Simulation summary

| Crystal | Space group | System | experiment | Functional | Remark | Result |
|---|---|---|---|---|---|---|
| antifluorite disodium selenide | - | +1% uniaxial strain parallel to [001] | - | LDA | - | E(ε) − E(0) 0.318 meV per atom; axial stress under uniaxial loading (tensile positive) 0.414 GPa |
| Hg4 S1 Se3 | No. 6 | - | - | SevenNet-0 (machine-learned potential) | without LO-TO splitting | highest phonon wavenumber at q = 0 (without LO–TO splitting) 223 cm^-1 |
| Mn1 Rh1 | No. 221 | - | - | PBEsol | - | formation energy -0.1 eV per atom |
| C15 ScNi2 | - | - | a = 6.906 Å (diffraction) | PBE | - | lattice parameter along the a axis 6.911 angstrom; mass density 6.534 g cm⁻³; mean distance to the closest neighbouring atom 2.584 angstrom |
| C3 Mo2 Si1 Zr2 | No. 186 | -1% uniaxial strain parallel to [0001] | - | r2SCAN | - | mean atomic volume 13 Å³ per atom |
| Li2 O2 Pd1 | No. 71 | - | volume = 10.41 Å³/atom (diffraction) | r2SCAN+rVV10 | - | mean atomic volume 10 Å³ per atom |
| Sb2 Se1 | No. 64 | external pressure of 6 GPa | - | PBEsol | - | density of electronic states g(E) within roughly 0.4 eV on either side of the Fermi level 0.472 states/eV per atom |
| Ag1 Au2 Sn1 | No. 25 | - | - | MACE-MPA-0 (machine-learned potential) | - | lowest optical phonon frequency at Γ (imaginary shown as negative) 23.36 cm^-1 |
| As6 Ga1 In3 Y2 | No. 25 | external pressure of 4 GPa | - | PBEsol | - | calculated band-gap energy 0.0 eV |
| Pb3 Y1 | No. 221 | - | volume = 28.05 Å³/atom (diffraction) | LDA | - | mean atomic volume 26 Å³ per atom |
| Bi1 Mg2 N4 Nb1 | No. 119 | - | - | PBEsol | - | mean atomic volume 12 Å³ per atom |
| Ca1 Cu2 Se4 Sn1 | No. 121 | - | - | PBEsol | - | modulus of rigidity (Hill average) 9.40 GPa; Young's modulus (Voigt–Reuss–Hill average) 26.67 GPa; elastic constant C11 69.86 GPa; elastic constant C12 57.16 GPa; elastic constant C13 49.22 GPa |
| Al1 B2 N2 P1 | No. 8 | - | - | LDA | - | formation energy -0.7 eV per atom |
| 4H hexagonal metallic silver | - | - | Ag (Fm-3m): longitudinal speed of sound = 3.83 km/s; Ag (fcc, Fm-3m): Poisson's ratio = 0.37 (annealed), transverse speed of sound = 1690 m/s | WC | - | elastic constant C13 78.70 GPa; elastic constant C33 193.2 GPa; elastic constant C44 29.92 GPa; ν_VRH 0.375; aggregate compressional wave velocity V_P 3.837 km s⁻¹; shear sound speed (polycrystalline) 1.715 km s⁻¹ |
| Pb4 Se1 Te5 Zn2 | No. 6 | (010) plane strained biaxially by -1.6% | - | PBE | - | E(ε) − E(0) 2.425 meV per atom; ⟨σ_∥⟩ (tension positive) -0.667 GPa |
| Ge4 Si3 Sn1 | No. 25 | - | - | PET-OMAD-S (machine-learned potential) | - | mean atomic volume 23 Å³ per atom |